## WMo2C3 in P-6m2
PBEsol results
C$_{33}$: 924.0 GPa
C$_{44}$: 289.9 GPa
Poisson's ratio (Voigt–Reuss–Hill average): 0.218
longitudinal acoustic velocity (polycrystalline average): 8.149 km/s
isotropic aggregate V$_S$: 4.896 km/s
θ$_D$ from the mean sound velocity: 743.4 K

## PbSnI6 in R3
PBE+D3(BJ) results
C$_{33}$: 20.58 GPa
C$_{44}$: 5.48 GPa
Poisson's ratio (Voigt–Reuss–Hill average): 0.301

## 1T-HfS2 in P-3m1
LDA results
C$_{33}$: 53.69 GPa
C$_{44}$: 15.40 GPa
Poisson's ratio (Voigt–Reuss–Hill average): 0.207

## BaHfO$_2$S in P4/mmm, #123, at 3 GPa
PBE results
C$_{33}$: 213.8 GPa
C$_{44}$: 46.76 GPa

## BN in P-6m2
LDA results
C$_{33}$: 29.33 GPa
C$_{44}$: 6.00 GPa
Poisson's ratio (Voigt–Reuss–Hill average): 0.222
experiment: BN (cubic, F-43m): Poisson's ratio 0.12

## Y3InN4 in I4/mmm
r²SCAN results
C$_{33}$: 295.9 GPa
C$_{44}$: 120.8 GPa
Poisson's ratio (Voigt–Reuss–Hill average): 0.225
longitudinal acoustic velocity (polycrystalline average): 7.065 km/s
isotropic aggregate V$_S$: 4.209 km/s
θ$_D$ from the mean sound velocity: 572.5 K

## B$_2$SbP in P-4m2, #115
PBEsol results
C$_{33}$: 258.1 GPa
C$_{44}$: 127.5 GPa
Poisson's ratio (Voigt–Reuss–Hill average): 0.170
empirical Vickers hardness estimate: 16.84 GPa
longitudinal acoustic velocity (polycrystalline average): 7.494 km/s
isotropic aggregate V$_S$: 4.725 km/s

## 3R-WS$_2$ in R3m, #160
GFN1-xTB (tight binding) results
C$_{33}$: 75.99 GPa
C$_{44}$: 14.38 GPa

## InAl$_2$As$_3$ in P3m1, #156
PBE results
C$_{33}$: 121.4 GPa
C$_{44}$: 29.98 GPa
Poisson's ratio (Voigt–Reuss–Hill average): 0.263
empirical Vickers hardness estimate: 5.143 GPa
longitudinal acoustic velocity (polycrystalline average): 4.973 km/s
isotropic aggregate V$_S$: 2.818 km/s

## SrCd2Ag in P4/mmm
PBEsol results
C$_{33}$: 72.34 GPa
C$_{44}$: 29.71 GPa
Poisson's ratio (Voigt–Reuss–Hill average): 0.314

## WSiAs in P4/nmm, #129
PBEsol results
C$_{33}$: 312.7 GPa
C$_{44}$: 99.21 GPa
Poisson's ratio (Voigt–Reuss–Hill average): 0.302
longitudinal acoustic velocity (polycrystalline average): 5.354 km/s
isotropic aggregate V$_S$: 2.853 km/s
θ$_D$ from the mean sound velocity: 382.8 K

## Si3Ge in P-4m2
r²SCAN results
C$_{33}$: 158.2 GPa
C$_{44}$: 78.45 GPa
Poisson's ratio (Voigt–Reuss–Hill average): 0.213
empirical Vickers hardness estimate: 9.887 GPa
longitudinal acoustic velocity (polycrystalline average): 7.559 km/s
isotropic aggregate V$_S$: 4.567 km/s

## B$_3$InP$_4$ in P-4m2, #115
PBEsol results
C$_{33}$: 257.0 GPa
C$_{44}$: 92.27 GPa
Poisson's ratio (Voigt–Reuss–Hill average): 0.239
empirical Vickers hardness estimate: 12.42 GPa
longitudinal acoustic velocity (polycrystalline average): 7.800 km/s
isotropic aggregate V$_S$: 4.569 km/s

## wurtzite MgS in P6$_3$mc, #186
PBEsol results
C$_{33}$: 69.80 GPa
C$_{44}$: 17.80 GPa
Poisson's ratio (Voigt–Reuss–Hill average): 0.362
longitudinal acoustic velocity (polycrystalline average): 6.204 km/s
isotropic aggregate V$_S$: 2.885 km/s
θ$_D$ from the mean sound velocity: 339.6 K

## YScGe in I4/mmm, #139
PBE results
C$_{33}$: 173.9 GPa
C$_{44}$: 43.63 GPa

## Se in P3$_1$21, #152
r²SCAN results
remark: doubtful: it relaxed to a cell whose proportions differ from the given one's by over 8%
C$_{33}$: 80.99 GPa
C$_{44}$: 14.30 GPa
Poisson's ratio (Voigt–Reuss–Hill average): 0.270
longitudinal acoustic velocity (polycrystalline average): 2.337 km/s
isotropic aggregate V$_S$: 1.312 km/s
θ$_D$ from the mean sound velocity: 141.5 K
experiment: C33 74.1 GPa, C44 18.3 GPa (at room temperature, on a single crystal), Poisson's ratio 0.27, longitudinal speed of sound 3350 m/s (293 K), Debye temperature 152.5 K (trigonal, single crystal, calorimetric); Se (amorphous): transverse speed of sound 0.96 km/s (290 K)

## hexagonal GaN
PBE results
C$_{33}$: 353.9 GPa
C$_{44}$: 88.92 GPa
Poisson's ratio (Voigt–Reuss–Hill average): 0.249
empirical Vickers hardness estimate: 15.65 GPa
longitudinal acoustic velocity (polycrystalline average): 7.247 km/s
isotropic aggregate V$_S$: 4.188 km/s
experiment: C33 398 GPa (wurtzite, single crystal, bulk), C44 105 GPa (wurtzite, single crystal, bulk), Poisson's ratio 0.183 (298 K), microindentation hardness 10.2 GPa (wurtzite), longitudinal speed of sound 7.8 km/s (from the single-crystal elastic constants), transverse speed of sound 4.44 km/s (from the single-crystal elastic constants)

## In2AlSb3 in P3m1
revPBE+D3(BJ) results
C$_{33}$: 88.96 GPa
C$_{44}$: 19.92 GPa
Poisson's ratio (Voigt–Reuss–Hill average): 0.293
empirical Vickers hardness estimate: 3.450 GPa
longitudinal acoustic velocity (polycrystalline average): 3.839 km/s
isotropic aggregate V$_S$: 2.076 km/s

## ordered Mg$_{0.5}$Zn$_{0.5}$Se in P3m1, #156
vdW-DF2 results
C$_{33}$: 83.98 GPa
C$_{44}$: 17.83 GPa

## LiBiTi2O6 in P4/mmm
PBE results
C$_{33}$: 288.9 GPa
C$_{44}$: 61.30 GPa
Poisson's ratio (Voigt–Reuss–Hill average): 0.317
longitudinal acoustic velocity (polycrystalline average): 6.930 km/s
isotropic aggregate V$_S$: 3.591 km/s
θ$_D$ from the mean sound velocity: 526.5 K

## wurtzite AlAs
LDA results
C$_{33}$: 154.2 GPa
C$_{44}$: 32.26 GPa
Poisson's ratio (Voigt–Reuss–Hill average): 0.276
empirical Vickers hardness estimate: 6.008 GPa
longitudinal acoustic velocity (polycrystalline average): 5.820 km/s
isotropic aggregate V$_S$: 3.238 km/s
experiment: AlAs (F-43m): longitudinal speed of sound 5.7 km/s (approximate, derived from GaAs/AlAs superlattice line frequencies with elastic model, along growth axis, Raman folded acoustic phonons); AlAs (zincblende, F-43m): Poisson's ratio 0.3, Vickers hardness 5 GPa

## wurtzite ZnS in P63mc
LDA results
C$_{33}$: 165.0 GPa
C$_{44}$: 30.60 GPa
Poisson's ratio (Voigt–Reuss–Hill average): 0.314
longitudinal acoustic velocity (polycrystalline average): 5.598 km/s
isotropic aggregate V$_S$: 2.914 km/s
θ$_D$ from the mean sound velocity: 365.7 K
experiment: C33 140.8 GPa, C44 28 GPa (single crystal, ultrasonic), Poisson's ratio 0.31 (single crystal); ZnS (sphalerite, F-43m): longitudinal speed of sound 5.31 km/s, transverse speed of sound 2.56 km/s (mean value for mineral); ZnS (β (cubic), F-43m): Debye temperature 340 K (single crystal)

## 2H-CuGaO$_2$
PBEsol results
C$_{33}$: 499.3 GPa
C$_{44}$: 31.04 GPa
Poisson's ratio (Voigt–Reuss–Hill average): 0.334
longitudinal acoustic velocity (polycrystalline average): 6.311 km/s
isotropic aggregate V$_S$: 3.149 km/s
θ$_D$ from the mean sound velocity: 474.5 K

## ordered Ge$_{0.5}$Si$_{0.5}$O$_2$ in I-4, #82
PBEsol results
C$_{33}$: 63.25 GPa
C$_{44}$: 21.26 GPa
Poisson's ratio (Voigt–Reuss–Hill average): 0.158
longitudinal acoustic velocity (polycrystalline average): 4.392 km/s
isotropic aggregate V$_S$: 2.800 km/s
θ$_D$ from the mean sound velocity: 367.7 K

## Pb3SSe2 in P-3m1
PBE results
C$_{33}$: 74.11 GPa
C$_{44}$: 42.18 GPa
Poisson's ratio (Voigt–Reuss–Hill average): 0.250
longitudinal acoustic velocity (polycrystalline average): 3.386 km/s
isotropic aggregate V$_S$: 1.956 km/s
θ$_D$ from the mean sound velocity: 209.7 K

## rutile (TiO$_2$)
r²SCAN results
C$_{33}$: 514.7 GPa
C$_{44}$: 127.3 GPa
Poisson's ratio (Voigt–Reuss–Hill average): 0.283
experiment: C33 469.9 GPa (rutile, single crystal), C44 124.43 GPa (rutile, single crystal, 298 K), Poisson's ratio 0.28 (296 K, purity 99.6%, sample density 4.01 g/cm3)

## ordered Sn$_{0.25}$Si$_{0.75}$C in P3m1, #156
PBE results
C$_{33}$: 457.7 GPa
C$_{44}$: 119.2 GPa

## NaSbSe$_2$ in R-3m, #166
PBEsol results
C$_{33}$: 53.35 GPa
C$_{44}$: 23.15 GPa
Poisson's ratio (Voigt–Reuss–Hill average): 0.255
longitudinal acoustic velocity (polycrystalline average): 3.757 km/s
isotropic aggregate V$_S$: 2.155 km/s
θ$_D$ from the mean sound velocity: 242.7 K

## ordered AlP$_{0.5}$As$_{0.5}$ in R3m, #160, on the lattice of Ga2PAs
PBEsol results
C$_{33}$: 159.1 GPa
C$_{44}$: 37.37 GPa
Poisson's ratio (Voigt–Reuss–Hill average): 0.284
longitudinal acoustic velocity (polycrystalline average): 6.734 km/s
isotropic aggregate V$_S$: 3.699 km/s
θ$_D$ from the mean sound velocity: 442.6 K

## CoRuSn$_4$ in P4/mmm, #123
RPBE results
C$_{33}$: 158.4 GPa
C$_{44}$: 31.68 GPa
Poisson's ratio (Voigt–Reuss–Hill average): 0.337
longitudinal acoustic velocity (polycrystalline average): 4.273 km/s
isotropic aggregate V$_S$: 2.117 km/s
θ$_D$ from the mean sound velocity: 254.0 K

## wurtzite CdSe
PBEsol results
C$_{33}$: 82.27 GPa
C$_{44}$: 12.86 GPa
Poisson's ratio (Voigt–Reuss–Hill average): 0.368
longitudinal acoustic velocity (polycrystalline average): 3.574 km/s
isotropic aggregate V$_S$: 1.632 km/s
θ$_D$ from the mean sound velocity: 179.7 K
experiment: C33 83.6 GPa (single crystal, 298 K), C44 13.2 GPa (at room temperature, on a single crystal), Poisson's ratio 0.37, longitudinal speed of sound 3.68 km/s (polycrystal, 295 K, ultrasonic pulse-echo), transverse speed of sound 1.54 km/s (single crystal, 300 K, piezoelectrically active shear mode), Debye temperature 181 K

## Th$_2$InH$_4$ in I4/mcm, #140, on the lattice of Th2AlH4
r²SCAN results
C$_{33}$: 243.5 GPa
C$_{44}$: 70.88 GPa
Poisson's ratio (Voigt–Reuss–Hill average): 0.244
longitudinal acoustic velocity (polycrystalline average): 4.602 km/s
isotropic aggregate V$_S$: 2.679 km/s
θ$_D$ from the mean sound velocity: 370.9 K